According to r²SCAN, NaLi3PtO4 (space group Cm) (Cm order with 58% unlike pairs) has a DOS within ~0.4 eV of E_F of 0.686 states/eV per atom.
According to PET-OMat-S (machine-learned potential), trigonal Fe8PtNi (space group P3m1, no. 156) has a stiffness matrix element C44 of 41.39 GPa, a Poisson's ratio (Voigt–Reuss–Hill average) of 0.310, a v_L (polycrystal) of 4.968 km s⁻¹, a polycrystalline transverse sound velocity of 2.607 km s⁻¹ and a Debye temperature derived from elastic moduli of 383.7 K.
According to GGA-PBEsol, orthorhombic TaPt6Pb (space group Amm2, no. 38) has a volume of 16.2 A^3/atom.
According to MS-PBEl, triclinic Au2HPSe4 (space group P1, no. 1) (remark: doubtful) has an electron band mass of 0.84 m_0.
According to HSE, Cu2Mn2TeO6 (space group C2/m) (remark: not the ground state; doubtful) has a theoretical bandgap energy of 0.94 eV.
At the r²SCAN level, tetragonal ScCo2Sn (space group P4/mmm, no. 123) (ordering with P4/mmm symmetry, 33% of pairs unlike) shows a DOS within ~0.4 eV of E_F of 0.435 states/eV per atom, a spin polarization near E_F of 11.48 % and a maximum local spin moment of 1.044 μB. As measured, ScCo2Sn (Fm-3m) has an ordered moment of 0.55 μB (for Co, magnetization at 5 K).
At the AM05 level, SrCu3Ge4O12 (space group Im-3) (remark: doubtful) shows a m_h* (harmonic average over directions) of 4.600 m_0.
At the r²SCAN level, orthorhombic PbNb2O6 (space group Pmma, no. 51) shows a theoretical minimum direct band gap of 2.857 eV.
At the MACE-MPA-0 (machine-learned potential) level, La2Rh4Si4ON (space group P4/mmm) shows a volume of 16.1 A^3/atom.
According to CAM-B3LYP, monoclinic ZrSn2S4Se2 (space group Cm, no. 8) has a theoretical minimum direct band gap of 4.549 eV.
According to r²SCAN, rhombohedral TlCu2InCl6 (space group R-3, no. 148) has a volume of 27.6 A^3/atom.
At the HSE06+BSE level, trigonal PbAg2C2O6 (space group P-3, no. 147) shows an E_b (lowest direct exciton) of 0.888 eV, an energy of the lowest optically active exciton of 3.514 eV and a n_BSE(589 nm) of 2.046.